{"formula": "Cs2TlNiO4", "sg": "Cmc21", "xc": "r2SCAN+U", "net magnetic moment μ [μB per atom]": 0.00}
{"formula": "monoclinic Nb6C5", "xc": "r2SCAN meta-GGA", "D_calc [g/cm^3]": 7.63, "decomposition energy ΔEd (compound minus competing phases) [meV atom⁻¹]": -65, "atomization energy per atom [eV per atom]": 7.67, "D(EF) [per eV per atom]": 0.36}
{"formula": "Ag2Cr3O10", "sg": "P1", "xc": "r2SCAN+U", "volume per atom [A^3/atom]": 15.4}
{"formula": "ThOF2", "sg": "Pnma", "xc": "r2SCAN meta-GGA", "net magnetic moment μ [μB per atom]": 0.00}
{"formula": "CsSbI6", "sg": "C2/c", "xc": "r2SCAN+rVV10", "ΔHf [eV per atom]": -0.59}
{"formula": "YGaO3", "sg": "P63/mmc", "xc": "r2SCAN meta-GGA", "elastic shear modulus [GPa]": 78, "E-modulus [GPa]": 203}
{"formula": "TiOSe", "sg": "Pmmn", "xc": "HSE06 hybrid DFT", "calculated band-gap energy [eV]": 1.52}
{"formula": "KTlPb2S3", "sg": "P-1", "xc": "r2SCAN+rVV10", "net magnetic moment μ [μB per atom]": 0.00}
{"formula": "NiMnCl4", "sg": "Fdd2", "xc": "r2SCAN+U", "ΔHf [eV per atom]": -1.29}
{"formula": "chromium niobate (CrNbO4)", "sg": "I41md", "xc": "DFT (PBE)", "largest site-resolved magnetic moment [Bohr magnetons]": 2.28, "magnetic polarization J [T]": 0.00, "magnetic energy difference ΔE = E_other − EFM (lowest-energy other order) [meV per magnetic atom]": -7}
{"formula": "NaLaMn2O6", "sg": "Imma", "xc": "DFT (PBE)", "volume per atom [A^3/atom]": 12.2}
{"formula": "TaRe2B", "sg": "Cmcm", "xc": "DFT (PBE)", "net magnetic moment μ [μB per atom]": 0.00}
{"formula": "CoOsSbO6", "sg": "P42nm", "xc": "r2SCAN meta-GGA", "net magnetic moment μ [μB per atom]": 0.10}
{"formula": "TiRu2Zn", "sg": "Fm-3m", "xc": "r2SCAN meta-GGA", "D_calc [g/cm^3]": 9.45, "decomposition energy ΔEd (compound minus competing phases) [meV atom⁻¹]": 102, "atomization energy per atom [eV per atom]": 5.06, "D(EF) [per eV per atom]": 1.35}
{"formula": "HfTa5C3O", "sg": "R-3m", "xc": "r2SCAN+rVV10", "ΔHf [eV per atom]": -1.14}
{"formula": "Tm3Co4Ni3B2", "sg": "R3m", "xc": "DFT (PBE)", "volume per atom [A^3/atom]": 12.8}
{"formula": "Na2In3", "sg": "P4/m", "xc": "r2SCAN meta-GGA", "volume per atom [A^3/atom]": 25.7}
{"formula": "Na4Mn3CdAs4", "sg": "P-42m", "xc": "r2SCAN meta-GGA", "remark": "the magnetic order is undecided", "largest site-resolved magnetic moment [Bohr magnetons]": 4.14, "magnetic polarization J [T]": 0.00, "magnetic energy difference ΔE = E_other − EFM (lowest-energy other order) [meV per magnetic atom]": -335}
{"formula": "Sr2RuSi3", "sg": "Fmmm", "xc": "DFT (PBE)", "D_calc [g/cm^3]": 4.24, "decomposition energy ΔEd (compound minus competing phases) [meV atom⁻¹]": 175, "atomization energy per atom [eV per atom]": 4.31, "D(EF) [per eV per atom]": 0.75}
{"formula": "W2BeB2", "sg": "Cmmm", "xc": "r2SCAN meta-GGA", "ΔHf [eV per atom]": -0.25}
{"formula": "YSbTe", "sg": "P4/nmm", "xc": "DFT (PBE)", "volume per atom [A^3/atom]": 28.4}
{"formula": "NaMgSb", "sg": "P4/nmm", "xc": "r2SCAN meta-GGA", "net magnetic moment μ [μB per atom]": 0.00}
{"formula": "BaAu3Ge", "sg": "P4/nmm", "xc": "r2SCAN meta-GGA", "volume per atom [A^3/atom]": 23.5}
{"formula": "Bi2Al2Cr2O9", "sg": "Pbam", "xc": "a learned potential, harmonic, on a structure that the potential relaxed and DFT didn't", "lowest Γ-point optical phonon frequency from a machine-learned potential (negative if imaginary) [cm⁻¹]": 53, "MLIP highest zone-center phonon frequency without the non-analytical correction [cm⁻¹]": 942, "lowest cell-doubling zone-boundary phonon frequency (MLIP, imaginary modes shown as negative) [cm⁻¹]": 50, "largest imaginary phonon frequency from a machine-learning potential (given as negative, 0 if none) [cm⁻¹]": 0, "highest phonon frequency from a machine-learned interatomic potential [cm⁻¹]": 951, "⟨ωph⟩ (ML potential) [cm⁻¹]": 405}
{"formula": "BaErAgSe3", "sg": "Cmcm", "xc": "r2SCAN meta-GGA", "remark": "4f moments left out", "net magnetic moment μ [μB per atom]": 0.00}
{"formula": "Ba2AsF", "sg": "I-42d", "xc": "r2SCAN+rVV10", "D_calc [g/cm^3]": 5.02, "atomization energy per atom [eV per atom]": 4.33}
{"formula": "FeHPO4·H2O", "sg": "P21", "xc": "r2SCAN+U", "largest site-resolved magnetic moment [Bohr magnetons]": 3.45, "magnetic polarization J [T]": 0.00, "magnetic energy difference ΔE = E_other − EFM (lowest-energy other order) [meV per magnetic atom]": -7}
{"formula": "TlTaS3", "sg": "R3m", "xc": "r2SCAN meta-GGA", "volume per atom [A^3/atom]": 23.4, "observed": "TlTaS3 (Pnma): volume 22.97 Å³/atom (diffraction)"}
{"formula": "LiNi2OsO6", "sg": "Pmn21", "xc": "r2SCAN meta-GGA", "D_calc [g/cm^3]": 6.82, "atomization energy per atom [eV per atom]": 4.89, "D(EF) [per eV per atom]": 0.055}
{"formula": "WMoO5Cl2", "sg": "P-1", "xc": "r2SCAN+rVV10", "ΔHf [eV per atom]": -1.92}
{"formula": "Mn5FeGe2", "sg": "P-4m2", "xc": "r2SCAN+rVV10", "volume per atom [A^3/atom]": 12.8}
{"formula": "Ca3Sc2Si3O12", "sg": "Ia-3d", "xc": "DD-r2SCANH", "excess of the smallest direct bandgap over the fundamental bandgap at the DD-r2SCANH level [eV]": 0.00}